DFT results

crystal; symmetry; case; theory; remark; result; experiment
HfTi2TaN4; P2/m; -; AM05; -; atomic volume 10.1 Å³/atom; -
Li2NaPb; Fm-3m; -; DFT-r2SCAN; -; "electronic density of states near the Fermi level (within about 0.2 eV) 0.416 states/eV per atom; average Fermi velocity 6.610 10⁵ m/s"; -
BaSr2Ti3O9; P4/mmm; -; SevenNet-l3i5 (machine-learned potential); -; atomic volume 12.6 Å³/atom; -
CaMgPI; R3m; -; AM05; -; atomic volume 26.4 Å³/atom; -
InGa2P2Sb; I-4m2; -; DFT-PBEsol; doubtful: the gap is so narrow that the bands may be crossed or inverted; calculated min. direct gap 0.063 eV; -
Ga2AlBN4; Pm; -3% (001) biaxial strain; DFT-PBEsol; -; atomic volume 9.2 Å³/atom; -
Al4N3P; P3m1; -; r2SCAN+D3(BJ); -; "a-axis lattice constant 3.115 Å; avg. NN distance rNN 1.975 Å"; -
Mg4SSeTe2; P4/mmm; -; GLLB-SC; -; calculated energy gap 2.45 eV; -
Sr2ScNbO6; P4/mmm; -; DFT-r2SCAN; doubtful; hole eff. mass (directional harmonic avg.) 1.553 m0; -
ordered W0.5Mo0.5N; P-3m1; +1% uniaxial strain parallel to [0001]; PET-OMat-S (machine-learned potential); -; atomic volume 10.2 Å³/atom; -
alpha-beryllium dichloride; -; -; GW (G₀W₀@PBE); -; calculated energy gap 9.24 eV; -
BaWF6; Fm-3m; -; DFT-PBE; -; electronic density of states near the Fermi level (within about 0.2 eV) 1.799 states/eV per atom; -
cubic calcium titanium trioxide; Pm-3m; -; DFT-r2SCAN; doubtful; hole eff. mass (directional harmonic avg.) 1.173 m0; -
Mn3Ir; P63/mmc; -; DFT-PBE; -; "a-axis lattice constant 5.166 Å; lattice constant c 4.042 Å; calculated density 12.69 g/cm3; avg. NN distance rNN 2.461 Å"; Mn3Ir (L12 (AuCu3 type), Pm-3m): density = 11070 kg/m³
SnC7; P-43m; -; DFT-PBEsol; -; CBM effective mass 0.48 m0; -
Cd2ZnS2Se; P3m1; +2.4% uniaxial strain along [11-20]; HSE06@PBE; -; calculated energy gap 1.84 eV; -
In2GaAs3; C2221; -; MACE-MPA-0 (machine-learned potential); -; formation energy from the elements -0.27 eV atom⁻¹; -
wurtzite gallium mononitride; P63mc; +2.4% strain along [1-100], no Poisson relaxation; GFN1-xTB (tight binding); without LO-TO splitting; highest optical phonon frequency at Γ 451 cm⁻¹; unstrained GaN (P63mc): highest zone-centre phonon = 692 cm⁻¹ (300 K, inelastic x-ray scattering)
Pb6Cd2S3Se5; Pm; -; DFT-r2SCAN; -; "a-axis lattice constant 7.316 Å; b-axis lattice constant 4.225 Å; lattice constant c 14.04 Å; calculated density 7.613 g/cm3; avg. NN distance rNN 2.936 Å; lattice angle β of the conventional cell 100.1 deg"; -
ZrTiO4; Pc; -; DFT-PBEsol; -; "a-axis lattice constant 4.951 Å; b-axis lattice constant 4.956 Å; lattice constant c 5.341 Å; calculated density 5.180 g/cm3; avg. NN distance rNN 1.912 Å; lattice angle β of the conventional cell 96.42 deg"; ZrTiO4 (orthorhombic, Pbcn): density = 5.06 g/cm³
CSi5; P3m1; -; PET-MAD-S 1.6 (machine-learned potential); -; "C44 60.76 GPa; ν (Hill average) 0.251; empirical Vickers hardness estimate 9.521 GPa; longitudinal wave speed cL in a polycrystal 8.653 km s⁻¹; shear sound speed (polycrystalline) 4.990 km s⁻¹; θD^el 645.9 K"; -
W2Ta2GeSi7; Pm; -; DFT-PBEsol; -; atomic volume 14.1 Å³/atom; -
fcc palladium; -; -; DFT-r2SCAN; -; "electronic density of states near the Fermi level (within about 0.2 eV) 2.147 states/eV per atom; average Fermi velocity 2.791 10⁵ m/s"; -
ordered WSe1.25Te0.75; P3m1; -1.5% uniaxial strain parallel to [1-100]; SevenNet-0+D3(BJ) (machine-learned potential); -; atomic volume 21.6 Å³/atom; -